Calculated properties

WMo3S4Se4 (space group P-6m2), neutral Se vacancy (next to 3 Mo), 36-atom cell | DD-RSH-CAM | computed largest spacing between adjacent energy levels near the Fermi level: 0.812 eV | computed HOMO-LUMO energy gap ΔEHL: 0.812 eV
chalcopyrite copper indium disulfide (space group I4̄2d) | r²SCAN0 | computed largest spacing between adjacent energy levels near the Fermi level: 2.102 eV | computed HOMO-LUMO energy gap ΔEHL: 2.102 eV [measured: band gap 1.55 eV (chalcopyrite, direct)]
actinium oxybromide (space group P4/nmm) | r2SCAN | computed largest spacing between adjacent energy levels near the Fermi level: 4.728 eV | computed HOMO-LUMO energy gap ΔEHL: 4.728 eV
Cd₃Zn₃S₂Se₄ (space group Pm), point defect Br_S (next to 2 Cd and 2 Zn), 1 of 4 replaced | PBEsol | computed largest spacing between adjacent energy levels near the Fermi level: 0.545 eV | computed HOMO-LUMO energy gap ΔEHL: 0.000 eV
Tl2HgSiTe4 (space group I-42m), neutral H interstitial, 32-atom cell | revPBE0 | computed largest spacing between adjacent energy levels near the Fermi level: 1.100 eV | computed HOMO-LUMO energy gap ΔEHL: 1.100 eV | total magnetization of the cell: 1 Bohr magnetons | highest spin moment of any atom: 0.348 Bohr magnetons
MgO₈Cl₂ (space group P2₁/c) | HSE06 | computed largest spacing between adjacent energy levels near the Fermi level: 7.952 eV | computed HOMO-LUMO energy gap ΔEHL: 7.952 eV
caesium nickel fluoride (space group R3m), point defect Co_Ni (site 1 of 2), 1 of 6 replaced | DD-r²SCANH | computed largest spacing between adjacent energy levels near the Fermi level: 7.825 eV | computed HOMO-LUMO energy gap ΔEHL: 7.825 eV | total magnetization of the cell: 5 Bohr magnetons | highest spin moment of any atom: 2.757 Bohr magnetons
Cs₄Cu₂SbBi (space group Amm2), neutral point defect v_Sb, 32-atom simulation cell | PBEsol | computed largest spacing between adjacent energy levels near the Fermi level: 0.707 eV | computed HOMO-LUMO energy gap ΔEHL: 0.000 eV
trirutile-type nickel tantalate, point defect Mn_Ta, 1 of 8 replaced | HSE06 | computed largest spacing between adjacent energy levels near the Fermi level: 1.981 eV | computed HOMO-LUMO energy gap ΔEHL: 0.186 eV | highest spin moment of any atom: 2.832 Bohr magnetons
ScIn2AlN4 (space group R-3m) | HSEsol | computed largest spacing between adjacent energy levels near the Fermi level: 2.935 eV | computed HOMO-LUMO energy gap ΔEHL: 2.935 eV
iodine(I) chloride (space group Cmcm), point defect Te_I, 1 of 16 replaced | DD-r²SCANH | computed largest spacing between adjacent energy levels near the Fermi level: 2.036 eV | computed HOMO-LUMO energy gap ΔEHL: 2.036 eV | total magnetization of the cell: 1 Bohr magnetons | highest spin moment of any atom: 0.638 Bohr magnetons
MgPt₃O₆ (space group Cmmm) | HSE06 | computed largest spacing between adjacent energy levels near the Fermi level: 1.277 eV | computed HOMO-LUMO energy gap ΔEHL: 1.277 eV
InGa₃Al₂N₆ (space group C2), point defect Si_N (site 1 of 3), 1 of 18 replaced | DSH (remark: doubtful) | computed largest spacing between adjacent energy levels near the Fermi level: 1.593 eV
Ga₂Al₂B₃As₇ (space group I4̄m2), point defect S_As (site 1 of 4), doped with 7.14% sulfur | r²SCAN+D3(BJ) | computed largest spacing between adjacent energy levels near the Fermi level: 0.240 eV | computed HOMO-LUMO energy gap ΔEHL: 0.000 eV
YTlP₂Se₆ (space group P2₁) | PBEsol | computed largest spacing between adjacent energy levels near the Fermi level: 1.298 eV | computed HOMO-LUMO energy gap ΔEHL: 1.298 eV
RbMgBi (space group P4/nmm) | HSE06 | computed largest spacing between adjacent energy levels near the Fermi level: 0.888 eV | computed HOMO-LUMO energy gap ΔEHL: 0.888 eV
Rb₂Sn₂O₃ (space group R3̄m), point defect Bi_Sn, doped with 25% bismuth | B3LYP (remark: doubtful: the moment doesn't fit the electron count, so bands are partly filled on this k-mesh) | computed largest spacing between adjacent energy levels near the Fermi level: 1.206 eV | computed HOMO-LUMO energy gap ΔEHL: 0.000 eV | total magnetization of the cell: 0.556 Bohr magnetons | highest spin moment of any atom: 0.103 Bohr magnetons
Ge₃Si₈C (space group P3m1) | revPBE0 | computed largest spacing between adjacent energy levels near the Fermi level: 0.498 eV | computed HOMO-LUMO energy gap ΔEHL: 0.498 eV
Mg2Hg4Se3Te3 (space group P1), neutral Mg vacancy (next to 3 Se and 1 Te), 36-atom cell | HSE06 | computed largest spacing between adjacent energy levels near the Fermi level: 0.566 eV | computed HOMO-LUMO energy gap ΔEHL: 0.000 eV
GeI2 (space group R-3m), Te substituting for I (site 2 of 3), 16.7% Te | DD-r²SCANH (remark: doubtful: the moment doesn't fit the electron count, so bands are partly filled on this k-mesh) | computed largest spacing between adjacent energy levels near the Fermi level: 1.244 eV | computed HOMO-LUMO energy gap ΔEHL: 0.000 eV | total magnetization of the cell: 0.625 Bohr magnetons | highest spin moment of any atom: 0.235 Bohr magnetons [measured: undoped GeI2 (P-3m1): band gap 2.59 eV (optical measurement)]
orthorhombic CaGe₂O₅, point defect As_O (site 1 of 4), 1 of 20 replaced | r²SCAN0 (remark: doubtful) | computed largest spacing between adjacent energy levels near the Fermi level: 2.066 eV
Gd3CoAlS7 (space group P63), neutral S vacancy (site 3 of 3), 24-atom cell | r2SCAN | computed largest spacing between adjacent energy levels near the Fermi level: 0.295 eV | computed HOMO-LUMO energy gap ΔEHL: 0.295 eV
HfWO₅ (space group C2/m), neutral point defect Hfᵢ, 28-atom simulation cell | LDA | computed largest spacing between adjacent energy levels near the Fermi level: 2.058 eV | computed HOMO-LUMO energy gap ΔEHL: 0.000 eV
YSc2In3N6 (space group P4mm), neutral Sc-on-In antisite (site 1 of 3), 48-atom cell | HSE06 | computed largest spacing between adjacent energy levels near the Fermi level: 1.460 eV | computed HOMO-LUMO energy gap ΔEHL: 1.460 eV
SrB₂MnO₆ (space group R3̄), neutral point defect Mn_Sr, 40-atom simulation cell | GW (G0W0@HSE06) | computed largest spacing between adjacent energy levels near the Fermi level: 4.053 eV | computed HOMO-LUMO energy gap ΔEHL: 4.053 eV
MgCd₂STe₂ (space group Cm), point defect Hg_Cd (site 3 of 4), 1 of 12 replaced | HSE06+SOC | computed largest spacing between adjacent energy levels near the Fermi level: 1.418 eV | computed HOMO-LUMO energy gap ΔEHL: 1.418 eV
Ga4B4P5TeSb2 (space group P1), far pair | SCAN (remark: doubtful) | computed largest spacing between adjacent energy levels near the Fermi level: 0.719 eV
MgCd₄Zn₂Te₇ (space group Imm2), point defect Al_Zn (site 1 of 2), 1 of 4 replaced | HSE06 (remark: doubtful: the cell isn't fully relaxed) | computed largest spacing between adjacent energy levels near the Fermi level: 1.575 eV | computed HOMO-LUMO energy gap ΔEHL: 0.000 eV
WMo₃Se₇Te (space group Pm), neutral point defect Hᵢ, 24-atom simulation cell | r2SCAN | computed largest spacing between adjacent energy levels near the Fermi level: 0.680 eV | computed HOMO-LUMO energy gap ΔEHL: 0.000 eV
BiTeO₄ (space group Cc), neutral point defect Bi_Te (6-fold site), 24-atom simulation cell | HSE06 | computed largest spacing between adjacent energy levels near the Fermi level: 2.139 eV | computed HOMO-LUMO energy gap ΔEHL: 0.000 eV
tetragonal SiS2 (space group I-42d) | CAM-B3LYP | computed largest spacing between adjacent energy levels near the Fermi level: 7.190 eV | computed HOMO-LUMO energy gap ΔEHL: 7.190 eV
Cs₄Au₂AsSb (space group Amm2) | r²SCAN+rVV10 | computed largest spacing between adjacent energy levels near the Fermi level: 1.112 eV | computed HOMO-LUMO energy gap ΔEHL: 1.112 eV